## AsTeF (No. 186)
SOGGA results
cell volume per atom: 21 Å³/atom

## Li2CuAsS4 (No. 121)
HISS results
theoretical electronic band gap: 2.9 eV

## ordered In0.5Ga0.5As0.5Sb0.5 (No. 25), -4.5% uniaxial deformation along [100]
r2SCAN results
cell volume per atom: 28 Å³/atom

## Cs2LiScCl6 (P-3m1)
r2SCAN results
theoretical electronic band gap: 4.4 eV

## Cu10InSn (C2/m)
r2SCAN results
density: 9.188 g/cm³
average nearest-neighbor distance: 2.546 Å
average nearest-neighbor distance around Sn (CN = 12): 2.686 Å
average nearest-neighbor distance around In (CN = 12): 2.690 Å

## trigonal BaSi2, at 2 gigapascals
PET-OMAD-S (machine-learned potential) results
cell volume per atom: 24 Å³/atom
expt.: BaSi2 (P-3m1) at ambient pressure: volume = 25.20 Å³/atom (diffraction)

## Pt4NbV3 (I4/mmm), on the lattice of Co4NbV3
PBEsol results
D(E) averaged from about 0.2 eV below to about 0.2 eV above EF: 0.621 states/eV per atom

## Mg2CoZn2Cd (No. 12)
HSE06 results
E_form: -0.1 eV atom⁻¹

## In3SbSe2 (I4/mmm)
PBEsol results
bulk modulus B0: 58 GPa

## Pb3SiGe4 (No. 160)
HSE06 results
theoretical electronic band gap: 0.0 eV

## In4Al2AsSb5 (No. 156), (0001) in-plane biaxial strain of -1%
PET-OMat-S (machine-learned potential) results
remark: without LO-TO splitting
highest phonon wavenumber at q = 0 (without LO–TO splitting): 305 cm^-1

## Sc2AgGa3 (No. 25)
HSE06 results
D(E) averaged from about 0.2 eV below to about 0.2 eV above EF: 0.436 states/eV per atom
GH: 60.01 GPa
polycrystalline Young's modulus (Hill): 147.1 GPa
Voigt-Reuss-Hill Poisson ratio ν_VRH: 0.226
longitudinal wave speed cL in a polycrystal: 5.230 km/s
polycrystalline shear wave velocity: 3.113 km/s

## HfRh (Pm-3m)
r2SCAN results
D(E) averaged from about 0.2 eV below to about 0.2 eV above EF: 0.860 states/eV per atom
avg. Fermi velocity vF: 5.800 10⁵ m/s

## NaGaAs (No. 12)
HSE12 results
theoretical electronic band gap: 0.9 eV

## Ca4TaNbAs6 (C2)
optB88-vdW results
cell volume per atom: 28 Å³/atom

## SrPbAlTaO6 (No. 216)
WC results
cell volume per atom: 12 Å³/atom

## NiCu2Sn4 (No. 12)
PET-OMat-S (machine-learned potential) results
cell volume per atom: 19 Å³/atom

## ordered PbZn2S2.5Se0.5 (No. 160)
r2SCAN results
E_form: -0.7 eV atom⁻¹

## BeCdPb2Bi4 (No. 82)
PET-OMat-S (machine-learned potential) results
elastic constant C44: 16.14 GPa
Voigt-Reuss-Hill Poisson ratio ν_VRH: 0.348
longitudinal wave speed cL in a polycrystal: 2.464 km/s
polycrystalline shear wave velocity: 1.189 km/s
Debye characteristic temperature from elastic data: 119.4 K

## K2AgPO4 (No. 121)
PBEsol results
εs: 7

## Cu3Au-type MnNi3, (001) in-plane biaxial strain of +0.8%
PBEsol results
cell volume per atom: 11 Å³/atom
expt.: unstrained MnNi3 (Pm-3m): volume = 11.60 Å³/atom (diffraction)

## VGe2 (No. 139)
r2SCAN results
basal-plane resistivity scaling figure of merit (ρ0λ): 11.56 10⁻¹⁶ Ω m²
c-axis resistivity–mean free path product: 16.26 10⁻¹⁶ Ω m²

## B5N3PAs (No. 44)
r2SCAN results
cell volume per atom: 8 Å³/atom

## TaNiRhZn (I-4m2), on the lattice of TaIrRhZn
PBEsol results
magnetic moment: 0.0 μ_B/atom

## Pt6InSi (P4/mmm)
HSE06 results
bulk modulus B0: 237 GPa

## In3BSbAs3 (No. 38)
PBEsol results
theoretical electronic band gap: 0.0 eV

## Mn3MoRu2 (No. 123)
PBEsol results
remark: doubtful; without LO-TO splitting
highest phonon wavenumber at q = 0 (without LO–TO splitting): 268 cm^-1

## Ga2AlB2N5 (No. 44), at 6 gigapascals
r2SCAN+rVV10 results
theoretical minimum vertical band gap: 3.434 eV

## KCdClBr2 (P21/m)
MACE-MPA-0 (machine-learned potential) results
remark: doubtful: it relaxed to a cell whose proportions differ from the given one's by over 8%
softest optical mode frequency at q = 0 (negative if unstable): 34.65 cm^-1

## BaZn2BiP (No. 22)
OFR2 results
D(E) averaged from about 0.4 eV below to about 0.4 eV above EF: 0.278 states/eV per atom

## ordered Mg0.8Zn0.2Se (No. 160), at 1.5 gigapascals
HISS results
cell volume per atom: 25 Å³/atom

## ordered AgInSe1.5S0.5 (No. 6), +2% uniaxial deformation along [010]
PBEsol results
remark: without LO-TO splitting
highest phonon wavenumber at q = 0 (without LO–TO splitting): 330 cm^-1